Calculated properties

| crystal | space group | system | experimental value | functional | remark | result |
|---|---|---|---|---|---|---|
| NbTaMg₄N₆ | Cm | biaxial ε∥ = +2.4%, (100) plane | - | r2SCAN | without LO-TO splitting | highest-frequency Γ mode without LO–TO splitting 841 1/cm |
| Y3CuNi2 | P4/mmm | - | - | r2SCAN | - | frequency of the lowest Γ-point optical mode (negative values denote imaginary frequencies) 60.80 1/cm |
| Y2ScInO | P4/mmm | - | - | SevenNet-l3i5 (machine-learned potential) | - | C44 45.32 GPa; Poisson's ratio (Voigt–Reuss–Hill average) 0.340; vL (polycrystal) 5.118 km/s; transverse sound velocity vt of the polycrystalline aggregate 2.522 km/s; Debye temperature from elastic constants 306.3 K |
| CdAt₃ | C2 | - | - | PBEsol | - | cell length a 12.81 Å; lattice parameter b 6.903 Å; unit cell dimension c 9.091 Å; ρ 6.999 g/cm³; mean nearest-neighbor separation 2.905 Å; angle between the a and c axes of the conventional cell 118.8 ° |
| Sr2Mg2SiGe | P4mm | -1.5% uniaxial strain along [110] | - | HSE06 | - | ΔE vs. the undeformed cell 1.539 meV atom⁻¹; uniaxial stress (tension positive) -1.285 GPa |
| SnCdK₂Br₆ | R3 | - | - | PET-MAD-S 1.6 (machine-learned potential) | - | VRH shear modulus G 7.28 GPa; Young's modulus (Voigt–Reuss–Hill average) 19.79 GPa; C11 36.74 GPa; C12 23.21 GPa; C13 17.41 GPa; C33 26.82 GPa |
| Sn₂GePb₅ | Pm | biaxial ε∥ = +4.5%, (001) plane | - | PET-OMat-S (machine-learned potential) | - | ΔE vs. the undeformed cell 25.59 meV atom⁻¹; mean biaxial stress (tension positive) 2.242 GPa |
| thortveitite (scandium disilicate) | - | biaxial ε∥ = -1.5%, (100) plane | unstrained Sc2Si2O7 (C2/m): volume 11.47 Å³/atom (diffraction) | LDA | - | volume per atom 11.0 Å3/atom |
| Cd₈S₃SeTe₄ | P3m1 | - | - | PET-OMat-S (machine-learned potential) | - | frequency of the lowest Γ-point optical mode (negative values denote imaginary frequencies) 15.29 1/cm; mean phonon thermal conductivity κph at a temperature of 300 K 2.889 W/m·K; phonon thermal conductivity perpendicular to the c-axis at room temperature 2.989 W/m·K; lattice thermal conductivity κL along c at room temperature 2.688 W/m·K; isotopically pure lattice thermal conductivity κ_pure at room temperature, averaged over x, y and z 2.918 W/m·K |
| BaCa3Te4 | P4/mmm | - | - | TASK | - | calculated direct gap Eg,dir 2.774 eV |
| NbY₂KO₆ | C2/m | - | - | HSE06 | doubtful: it includes the strain energy of another functional's geometry | ΔEf -3.21 eV per atom |
| stannite SnHgCu₂S₄ | - | - | - | optPBE-vdW | - | frequency of the lowest Γ-point optical mode (negative values denote imaginary frequencies) 39.94 1/cm |